Computed values

Within r2SCAN, Li8SnO6 (space group P63cm) is found to have a C33 of 131.8 GPa, a C44 of 56.56 GPa, a polycrystalline Poisson's ratio ν (Hill average) of 0.247, a polycrystalline longitudinal sound velocity of 6.729 km/s, a speed of sound (shear waves, polycrystal) of 3.902 km/s and a θ_D from the mean sound velocity of 602.0 K.
Within PBEsol, ordered Ta0.8Nb0.2N (space group P-6m2, #187) is found to have a C33 of 849.3 GPa, a C44 of 251.3 GPa, a polycrystalline Poisson's ratio ν (Hill average) of 0.214, a polycrystalline longitudinal sound velocity of 7.092 km/s, a speed of sound (shear waves, polycrystal) of 4.277 km/s and a θ_D from the mean sound velocity of 640.3 K.
CdHgS2 (space group P-4m2) was studied in LDA, where its C33 equals 79.64 GPa, its C44 equals 26.00 GPa, its polycrystalline Poisson's ratio ν (Hill average) equals 0.382, its polycrystalline longitudinal sound velocity equals 3.751 km/s, its speed of sound (shear waves, polycrystal) equals 1.637 km/s and its θ_D from the mean sound velocity equals 190.2 K.
Within PBE+D3(BJ), CdI2-type PtSe2 is found to have a C33 of 64.63 GPa, a C44 of 46.31 GPa, a polycrystalline Poisson's ratio ν (Hill average) of 0.244, a polycrystalline longitudinal sound velocity of 3.639 km/s, a speed of sound (shear waves, polycrystal) of 2.117 km/s and a θ_D from the mean sound velocity of 258.8 K. As measured, PtSe2 (layered, P-3m1) has a C33 of 31.8 GPa (film, low-frequency Raman and coherent phonon spectroscopy).
Within PBEsol, LaLuO3 (space group P3m1) (on the lattice of LaScO3) is found to have a C33 of 190.1 GPa, a C44 of 86.89 GPa, a polycrystalline Poisson's ratio ν (Hill average) of 0.371, a polycrystalline longitudinal sound velocity of 5.164 km/s, a speed of sound (shear waves, polycrystal) of 2.338 km/s and a θ_D from the mean sound velocity of 329.1 K.
Within r2SCAN, ordered Sc0.5Al0.5N (space group P4/mmm, #123) is found to have a C33 of 409.2 GPa and a C44 of 218.4 GPa.
Within optB88-vdW, GeZrN2 (space group R-3m, #166) is found to have a C33 of 308.2 GPa, a C44 of 73.92 GPa, a polycrystalline Poisson's ratio ν (Hill average) of 0.241, a polycrystalline longitudinal sound velocity of 6.875 km/s, a speed of sound (shear waves, polycrystal) of 4.014 km/s and a θ_D from the mean sound velocity of 558.8 K.
ZnSe (space group P63mc, #186) (constrained to the ZnS lattice) was studied in LDA, where its C33 equals 196.1 GPa and its C44 equals 17.49 GPa.
CaC2-type BaO2 was studied in r2SCAN, where its C33 equals 141.7 GPa, its C44 equals 31.27 GPa, its polycrystalline Poisson's ratio ν (Hill average) equals 0.280, its polycrystalline longitudinal sound velocity equals 4.809 km/s, its speed of sound (shear waves, polycrystal) equals 2.659 km/s and its θ_D from the mean sound velocity equals 345.8 K.
Within PBE+D3(BJ), AgGaO2 (space group P4/mmm, #123) is found to have a C33 of 104.6 GPa, a C44 of 1.88 GPa and a polycrystalline Poisson's ratio ν (Hill average) of 0.400.
Within PBEsol, ScN (space group P63mc, #186) (constrained to the InN lattice) is found to have a C33 of 128.7 GPa, a C44 of 58.32 GPa, a polycrystalline Poisson's ratio ν (Hill average) of 0.280, a polycrystalline longitudinal sound velocity of 7.336 km/s, a speed of sound (shear waves, polycrystal) of 4.056 km/s and a θ_D from the mean sound velocity of 539.6 K. Measurements on unstrained ScN (Fm-3m) find a Debye temperature of 721 K.
ordered RbTa0.5Nb0.5O3 (space group P4/mmm, #123) was studied in LDA, where its C33 equals 448.1 GPa, its C44 equals 110.1 GPa, its polycrystalline Poisson's ratio ν (Hill average) equals 0.236, its polycrystalline longitudinal sound velocity equals 7.414 km/s, its speed of sound (shear waves, polycrystal) equals 4.359 km/s and its θ_D from the mean sound velocity equals 616.1 K.
Within rVV10, ordered W0.25Mo0.75Te2 (space group P-6m2, #187) is found to have a C33 of 49.90 GPa, a C44 of 16.52 GPa and a polycrystalline Poisson's ratio ν (Hill average) of 0.226.
Within PBEsol, LiRuP (space group P-62m, #189) is found to have a C33 of 145.0 GPa, a C44 of 87.86 GPa, a polycrystalline Poisson's ratio ν (Hill average) of 0.288, a polycrystalline longitudinal sound velocity of 6.446 km/s, a speed of sound (shear waves, polycrystal) of 3.519 km/s and a θ_D from the mean sound velocity of 505.4 K.
Cs3ClBr2 (space group P-6m2, #187) was studied in LDA, where its C33 equals 33.29 GPa, its C44 equals 12.37 GPa, its polycrystalline Poisson's ratio ν (Hill average) equals 0.356, its polycrystalline longitudinal sound velocity equals 2.532 km/s, its speed of sound (shear waves, polycrystal) equals 1.197 km/s and its θ_D from the mean sound velocity equals 116.2 K.
CdPbSe2 (space group R-3m, #166) was studied in LDA, where its C33 equals 94.93 GPa, its C44 equals 39.06 GPa, its polycrystalline Poisson's ratio ν (Hill average) equals 0.313, its polycrystalline longitudinal sound velocity equals 3.683 km/s, its speed of sound (shear waves, polycrystal) equals 1.920 km/s and its θ_D from the mean sound velocity equals 219.4 K.